crystal	space group	case	method	computed energy band gap [eV]	measured
MgMn₄Se₂Te₃	I-4m2	spins alternating (100) planes	GW (G0W0 from r²SCAN)	3.1	-
chalcopyrite AlCuS₂	I-42d	+2% biaxial strain in the (110) plane	WC	1.6	unstrained AlCuS2 (I-42d): band gap = 3.5 eV (optical absorption and thermoreflectance)